First-principles data

formula & space group & method & volume [Å³/atom] & expt. \\
\hline
GeNb2Se6 & C2/m & r2SCAN+rVV10 & 23.0 & - \\
PbAuCl6 & C2/m & r2SCAN+rVV10 & 26.6 & - \\
BaAl2Si2 & I4/mmm & r2SCAN meta-GGA & 23.0 & BaAl2Si2 (Pnma): volume 23.12 Å³/atom (10 K, diffraction) \\
YScAl4 & F-43m & r2SCAN meta-GGA & 19.1 & - \\
CaFe2O2(PO4)2 & Fddd & r2SCAN+U & 10.9 & - \\
MgNi6As3P & P-6m2 & r2SCAN meta-GGA & 12.9 & - \\
BaEuAg2P2 & P-3m1 & r2SCAN meta-GGA & 24.1 & - \\
Ag6Zn3In & P21/m & r2SCAN meta-GGA & 16.7 & - \\
Ca3MnSc3Se8 & R-3m & r2SCAN meta-GGA & 23.9 & - \\
BaSr2AlO & P4/mmm & r2SCAN+rVV10 & 28.9 & - \\
Y2ScZnO & P4/mmm & r2SCAN meta-GGA & 19.4 & - \\
LaPd3Au2 & P6/mmm & r2SCAN meta-GGA & 19.5 & - \\